Formula  Symmetry  Case  Functional  Remark  Bulk modulus B [GPa]  experimental value
Ca₂AuGaO₄  P4/mmm  -  MACE-MPA-0 (machine-learned potential)  -  98  -
Al  -  -  revPBE+D3(BJ)  -  95  bulk modulus = 75.5 GPa (99.996% purity)
In  P6₃/mmc  initial space group P63/mmc  PBEsol  -  44  In (tetragonal, I4/mmm): bulk modulus = 41.1 GPa (298 K)
In₂Al₂GaP₅  C2  -  PET-OMat-S (machine-learned potential)  -  72  -
2H-GaAs  -  -  PBE+D4  -  70  GaAs (zincblende, F-43m): bulk modulus = 74.8 GPa
MoCoNi2  Pmmm  -  SevenNet-0 (machine-learned potential)  not the ground state  231  -
MgO  Fm-3m  -  r2SCAN  -  171  bulk modulus = 163 GPa (periclase, adiabatic)
PdAuAg6  P4/mmm  -  EAM (force field)  -  112  -
CoSn  Pm-3m  -  PET-OMat-S (machine-learned potential)  -  115  -
La₂O₃  P-4m2  -  r2SCAN  -  95  La2O3 (P-3m1): bulk modulus = 113 GPa (powder, high-pressure equation of state)
ordered Sn₀.₄Ge₀.₆  Cm  -  PET-MAD-S 1.6 (machine-learned potential)  -  51  -
RuNiCu₂  Cm  -  PET-OMat-S (machine-learned potential)  -  184  -
tetragonal ZnV₂O₄  -  -  PET-OMat-S (machine-learned potential)  doubtful  165  -
Zn2SeTe  R-3m  -  PET-OMAD-S (machine-learned potential)  -  64  -
HfPtSe₄  P2/m  -  MACE-MPA-0+D3(BJ) (machine-learned potential)  -  42  -
FeCo3Pt2  P3m1  -  EAM (force field)  -  198  -